| compound | space group | functional | volume [Å³ per atom] | experiment |
|---|---|---|---|---|
| Ca$_2$FePtO$_6$ | #14 | r²SCAN+U | 11.4 | - |
| MnAl2Si | P42/mnm | r2SCAN | 15.1 | - |
| HgTa2O6 | Pbcn | HSE06 | 12.6 | - |
| rock-salt HfC | Fm-3m | PBEsol | 12.2 | - |
| CdInPS | #31 | r2SCAN | 25.6 | - |
| Hf$_6$CO$_2$ | #162 | r2SCAN | 15.6 | - |
| Al2Se3 | R-3m | HSE06+D3 | 20.3 | Al2Se3 (Cc): volume = 24.63 Å³/atom (diffraction) |
| ZnCoFe4O8 | R3m | r²SCAN+U | 10.7 | - |
| Cd$_2$Sn$_2$Sb$_3$P | #5 | HSEsol | 31.2 | - |
| Tb2CuAl | P4/mmm | r2SCAN | 22.2 | - |
| cordylite-(Ce) NaBaCe$_2$(CO$_3$)$_4$F | - | r²SCAN+U | 12.3 | - |
| Y$_2$CuTe | #63 | r2SCAN | 25.6 | - |
| CaZr(BO$_3$)$_2$ (calcium zirconium borate) | #148 | HSE06 | 11.4 | - |
| wolframite-type scandium niobate | - | HSE06 | 11.6 | - |
| In$_5$P$_3$Te$_3$ | #8 | r2SCAN | 30.4 | - |
| Ce$_3$Pd$_5$Si | #74 | r2SCAN | 20.3 | volume = 20.23 Å³/atom (diffraction) |
| SiAs2 | Pnma | r²SCAN+D4 | 23.5 | SiAs2 (Pa-3): volume = 18.21 Å³/atom (diffraction) |
| Ti$_4$GaSn | #187 | PBEsol | 16.7 | - |
| SrCaNi(PO4)2 | P-1 | r²SCAN+U | 12.5 | - |
| Er$_2$NCl$_2$ | #164 | rev-vdW-DF2 | 19.7 | - |
| Fe$_2$Co$_2$Ge | #166 | r2SCAN | 11.5 | - |
| WMo$_2$O$_6$ | #136 | r²SCANh | 11.5 | - |
| Ag$_2$HgSnSe$_3$S | #8 | r²SCAN+rVV10 | 26.6 | - |
| BaBi$_2$Ta$_2$O$_9$ (barium bismuth tantalate) | #139 | r2SCAN | 13.7 | volume = 14.09 Å³/atom (diffraction) |
| orthorhombic indium monosulfide | #58 | r²SCAN+U+rVV10 | 23.7 | volume = 23.29 Å³/atom (diffraction) |
| Li$_4$Sr$_2$MgGe$_2$N$_6$ | #12 | r2SCAN | 12.3 | - |
| rock-salt niobium carbide | #225 | r²SCAN+rVV10 | 11.2 | volume = 11.16 Å³/atom (diffraction) |
| La$_2$SnAs | #63 | r2SCAN | 31.2 | - |
| In3GaSb4 | P-43m | HSEsol | 32.4 | - |
| BiSbTe3 | R3m | r²SCAN+rVV10 | 34.1 | - |
| delafossite cuprous ferrite | - | r²SCAN+U | 11.5 | volume = 11.41 Å³/atom (diffraction) |
| MoO(PO4) | Cc | r²SCAN+U | 12.4 | volume = 12.23 Å³/atom (300 K, diffraction) |